Formula; Symmetry; System; Functional; Remark; Result; experiment
orthorhombic ordered Hf0.25Zr0.75Pd2; Immm; -; PBEsol; -; E_f -0.78 eV per atom; -
orthorhombic ZnSc2In; Pmmm; -; WC; -; E_f -0.46 eV per atom; -
orthorhombic Cs2K3NaH4Br2; Amm2; -; LDA; -; V/N 28.8 Å3/atom; -
MgNbCo2; P4/mmm; -; r2SCAN-L; -; "mean density of states in a window of roughly ±0.2 eV centred on EF 0.534 states/eV per atom; electron spin polarization in an energy window around EF 64.66 %; maximum local spin moment 0.833 μB"; -
trigonal TlCdAsCl6; P312; -; r2SCAN; -; harmonic mean of the directional hole effective masses 1.318 m_e; -
tetragonal ordered Cd0.6Hg0.4Te; I-4m2; -; r2SCAN; -; lowest ω_opt(Γ) (< 0 if imaginary) 17.99 cm⁻¹; -
wurtzite cadmium telluride; P63mc; -; AM05; without LO-TO splitting; top zone-centre optical mode 140 cm⁻¹; CdTe (F-43m): highest zone-centre phonon 141 cm⁻¹ (Raman scattering)
rhombohedral Sr2AsCl; R-3m; +3% biaxial strain in the (0001) plane; r2SCANh; -; theoretical band gap Eg 2.25 eV; -
tetragonal BaSr2Zn; P4mm; -; PBEsol; -; "ab-plane ρ × λ 21.77 10⁻¹⁶ Ω m²; bulk resistivity × MFP, c direction 25.18 10⁻¹⁶ Ω m²; polycrystalline Poisson's ratio ν (Hill average) 0.220; polycrystalline longitudinal sound velocity 2.884 km s⁻¹; transverse wave speed cT in a polycrystalline solid 1.728 km s⁻¹; θD^el 164.7 K"; -
BaInAl; I4/mmm; -; r2SCAN+SOC; -; mean density of states in a window of roughly ±0.2 eV centred on EF 0.514 states/eV per atom; -
Zr4AuAg; P4/mmm; -; rMS-RPBEl; -; mean density of states in a window of roughly ±0.2 eV centred on EF 0.503 states/eV per atom; -
tetragonal Ba2In; I4/mcm; -; PET-MAD-S 1.6 (machine-learned potential); -; "Hill shear modulus 8.98 GPa; Young's modulus E in the Hill approximation 22.57 GPa; elastic stiffness c11 27.62 GPa; elastic stiffness c12 15.61 GPa; elastic stiffness c13 8.66 GPa; elastic stiffness c33 21.30 GPa"; -
cubic MgHfZn2; Fm-3m; -; PBEsol; -; "mean density of states in a window of roughly ±0.2 eV centred on EF 0.289 states/eV per atom; average Fermi velocity 5.909 10⁵ m/s; Hill shear modulus 52.63 GPa; Young's modulus E in the Hill approximation 132.8 GPa; elastic stiffness c11 138.2 GPa; elastic stiffness c12 70.43 GPa"; -
GeSi3; P-6m2; -3% biaxial strain in the (0001) plane; r2SCAN; -; theoretical lowest direct band-gap energy E_dir 1.570 eV; -
AgAl; Pmma; -; EAM (force field); -; V/N 17.0 Å3/atom; AgAl (R-3m): volume 17.18 Å³/atom (diffraction)
Pt4GaSi; P4/mmm; -; PBEsol; -; resistivity ρ at 300 K 3.0 uOhm cm; -